DFT results

Task: estimate the r2SCAN meta-GGA result for Mg3HgZn4S8 (P3m1).
Answer: computed min. direct gap 1.603 eV

Task: estimate the DFT-LDA result for zinc-blende BP.
Answer: atomic volume 11.3 Å3/atom
Experimentally, it has a volume of 11.77 Å³/atom (diffraction).

Task: estimate the r²SCAN+SOC result for Ti3Sn (Pm-3m) (biaxial ε∥ = +0.8%, (001) plane).
Answer: computed energy gap 0.00 eV

Q: What does DFT (PBEsol) give for stannite-type Ag2ZnSnS4 (at 4.5 GPa)?
A: The atomic volume is 20.9 Å3/atom.

Q: What does SevenNet-l3i5 (machine-learned potential) give for FeCo3Ru4Ni6 (Pm)?
A: The E_f is 0.09 eV atom⁻¹.

Task: estimate the HSE06 hybrid DFT result for Co2AlSn2 (P-3m1) (biaxial ε∥ = -1%, (10-10) plane).
Answer: average DOS within approximately ±0.2 eV of the Fermi level 0.245 states/eV per atom, E_strained − E_unstrained 2.596 meV per atom and average in-plane stress (tensile positive) -2.601 GPa

Q: What does DFT (PBEsol) give for YCuC (P42/mmc)?
A: The average DOS within approximately ±0.2 eV of the Fermi level is 0.311 states/eV per atom, the Hill-averaged shear modulus GH is 56.09 GPa, the modulus of elasticity (Hill average) is 146.7 GPa, the C11 is 285.5 GPa, the C12 is 77.36 GPa and the C13 is 61.55 GPa.

Task: estimate the r2SCAN meta-GGA result for Ni8Al2P (Immm).
Answer: d_max from P to its first coordination shell 2.372 Å

Q: What does rev-vdW-DF2 give for TiWS2Se2 (P-3m1)?
A: The bulk modulus B0 is 50 GPa.

Q: What does N12 give for C6H7N3O3 (P21/c) (+0.8% biaxial strain in the (001) plane) (remark: doubtful)?
A: The conduction-band effective mass is 5.26 m_e.

Task: estimate the optB86b-vdW result for CrPt12 (Im-3) (remark: not the ground state).
Answer: average DOS within approximately ±0.4 eV of the Fermi level 1.342 states/eV per atom, electron spin polarization in an energy window around EF 18.38 % and max. atomic spin moment ms 1.403 μB

Task: estimate the DFT (PBEsol) result for TaRhCoPt (Pmmm) (under uniaxial strain of +0.5% in the [001] direction).
Answer: average DOS within approximately ±0.2 eV of the Fermi level 0.530 states/eV per atom, average Fermi velocity 3.252 10⁵ m/s, electron spin polarization in an energy window around EF -21.24 %, max. atomic spin moment ms 0.678 μB, MAE per atom (> 0 for easy axis) -0.036 meV per atom and magnetocrystalline anisotropy energy density (positive for an easy axis) -0.416 MJ/m³

Task: estimate the r2SCAN meta-GGA result for MnNiGe (P63/mmc) (remark: doubtful).
Answer: atomic volume 13.1 Å3/atom

Q: What does r2SCAN meta-GGA give for Mg2Lu2Pt3 (R-3m)?
A: The atomic volume is 19.9 Å3/atom.

Q: What does SevenNet-l3i5 (machine-learned potential) give for NaInO2 (R-3m) (under uniaxial strain of -0.8% in the [1-100] direction)?
A: The atomic volume is 12.9 Å3/atom.

Task: estimate the r2SCAN meta-GGA result for MnCuCoAl (F-43m).
Answer: bulk modulus B0 134 GPa

Task: estimate the DFT (PBEsol) result for Zr2TaGe6 (C222).
Answer: E_f -0.53 eV atom⁻¹

Q: What does r2SCAN meta-GGA give for Mg4Sn3 (Immm) (at 0.5 GPa)?
A: The average DOS within approximately ±0.2 eV of the Fermi level is 0.369 states/eV per atom.

Task: estimate the TASK result for Lu2Si2Se7 (C2/m).
Answer: computed energy gap 1.54 eV

Task: estimate the HSE06+D3(BJ) result for Hf3TaS2Te5Se (Pm) (+3% (010) biaxial strain, out-of-plane dimension fixed).
Answer: computed energy gap 0.00 eV

Task: estimate the GAM result for YTiGe (P4/nmm).
Answer: atomic volume 21.1 Å3/atom
Experiment gives it a volume of 20.85 Å³/atom (diffraction).

Task: estimate the r2SCAN meta-GGA result for AuCu2Li (I-4m2) (+0.8% biaxial strain in the (110) plane).
Answer: average DOS within approximately ±0.2 eV of the Fermi level 0.251 states/eV per atom, average Fermi velocity 10.24 10⁵ m/s, E_strained − E_unstrained 1.029 meV per atom and average in-plane stress (tensile positive) 1.566 GPa

Q: What does DFT (PBEsol) give for a sheet of As2Se3 (-1.2% biaxial strain in its plane)?
A: The E_vac − E_CBM is 4.24 eV.

Q: What does r2SCAN meta-GGA give for a sheet of TaS2 (uniaxial strain of -1.2% in the sheet plane, transverse to the shortest primitive vector)?
A: The nearest-neighbor distance averaged over all atoms is 2.462 Å, the thickness t measured between outermost atomic centres is 3.108 Å, the shortest bond length from Ta to its first coordination sphere is 2.462 Å, the d_max from Ta to its first coordination shell is 2.474 Å and the in-plane lateral strain is 0.431 %.